formula & symmetry & case & method & result & experimental value \\
\hline
Sb$_4$SiSe$_7$ & P-3m1, No. 164 & (10-14) face & r2SCAN+rVV10 & E$_{surf}$ 0.33 J m-2 & - \\
Pb$_2$Fe & I4/mcm, No. 140 & (112) face & r²SCAN & work function Φ 3.87 eV & - \\
Ta$_3$Se$_4$ & P6$_3$/m, No. 176 & (12-30) face & r2SCAN+rVV10 & E$_{surf}$ 0.97 J m-2 & - \\
Ge2 Ho1 Rh2 & No. 139 & (001) surface, slab: large & r²SCAN & H adsorption energy (r2SCAN) -0.17 eV; ΔE$_{ads}$(CO) at the r²SCAN level -1.253 eV; r2SCAN adsorption energy of H relative to that of CO 1.08 eV & - \\
TlBS$_2$ & R-3m, No. 166 & - & r2SCAN+rVV10 & ΔH$_f$ -0.56 eV/atom & - \\
AlGaN$_2$ & P3m1, No. 156 & (10-10) face & r²SCAN & E$_{surf}$ 2.12 J m-2 & - \\
GeSb4S7 & P-3m1 & (10-13) surface & the study of adsorption in HSE06 (starting from r2SCAN+D4's structures) & E$_{ads}$ of CO (HSE06) -0.02 eV & - \\
M-type TaGdO$_4$ & - & - & HSE & average volume per atom 12.6 Å^3/atom & TaGdO4 (P2/c): volume 12.61 Å³/atom (diffraction) \\
MgZn2Te3 & Cc & - & r2SCAN with spin-orbit coupling & Rashba contribution to the spin texture at the conduction band edge (r2SCAN) 0.00 %; r2SCAN VBM valley splitting 0.000 meV & - \\
Y8MnNi8Bi7 & F-43m & (101) surface & r²SCAN & E$_{surf}$ 1.31 J m-2 & - \\
CdHgMg$_2$S$_4$ & I-42m, No. 121 & - & G0W0 with spin-orbit coupling & theoretical E$_g$ 3.11 eV & - \\
CrMg$_{16}$Sr$_7$O$_{24}$ & Cm, No. 8 & - & r²SCAN & modulus of elasticity in shear 72 GPa; elastic modulus 180 GPa & - \\